compound & space group & case & functional & remark & result & measured \\
\hline
tetragonal Be12 Hf1 & I4/mmm, tetragonal & - & GGA-PBE & - & computed band gap 0.00 eV & - \\
monoclinic O4 V1 W1 & P2/m, monoclinic & uniaxial strain ε = -0.75% along [001] & GGA-PBE & - & longest distance from V to its first shell of neighbours 1.996 Å; mean transverse strain 0.263 % & - \\
YNbO4 & P-4m2 & - & GW (G₀W₀@PBE) & - & computed band gap 2.85 eV & YNbO4 (C2/c): band gap 4.1 eV (powder, absorption edge and luminescence excitation) \\
cubic Ag1 Cd1 Mg2 & Fm-3m, cubic & uniaxial strain ε = -2% along [111] & PET-MAD-S 1.6 (machine-learned potential) & - & volume 18.8 Å³ per atom & - \\
orthorhombic ordered HfNCl0.5Br0.5 & Pmm2, orthorhombic & - & r²SCAN & - & computed smallest direct gap 2.196 eV & - \\
GaInN2 & P-4m2 & at 1.5 GPa & r²SCAN+rVV10 & without LO-TO splitting & highest zone-center phonon 642 cm⁻¹ & - \\
trigonal Al3 As1 P2 & P3m1, trigonal & - & r²SCAN & - & volume 21.2 Å³ per atom & - \\
tetragonal As2 Ga1 O8 Sc1 & P-4, tetragonal & - & revPBE & doubtful & hole mass (harmonic mean over directions) 7.531 m_e & - \\